Computed values

Task: estimate the RPA@r²SCAN result for VHfB4 (Pmmm, No. 47) (1 + 1 superlattice).
Answer: formation energy -0.81 eV per atom

Q: What does PET-OMat-S (machine-learned potential) give for InMgTlCl6 (P312, No. 149)?
A: The formation energy is -1.55 eV per atom.

Q: What does DFT (LDA) give for InAl3P2As2 (Pmm2, No. 25)?
A: The formation energy is -0.45 eV per atom.

Q: What does WC give for rutile-type ruthenium(IV) oxide (remark: doubtful: it includes the strain energy of another functional's geometry)?
A: The formation energy is -1.12 eV per atom.
Experimentally, it has a formation enthalpy of -305 kJ/mol.

Q: What does r²SCAN-L give for RhIn2 (Fm-3m)?
A: The formation energy is -0.35 eV per atom.

Q: What does SevenNet-0 (machine-learned potential) give for Cd3Ti4 (P6/mmm, No. 191)?
A: The formation energy is 0.11 eV per atom.

Q: What does DFT-r2SCAN give for Au2YMg (P6_3/mmc, No. 194)?
A: The formation energy is -0.83 eV per atom.

Task: estimate the PET-MAD-S 1.6 (machine-learned potential) result for γ-Si3N4 (Fd-3m).
Answer: formation energy -1.14 eV per atom
Experiment gives it a formation enthalpy of -776 kJ/mol (powder, oxide melt drop solution calorimetry).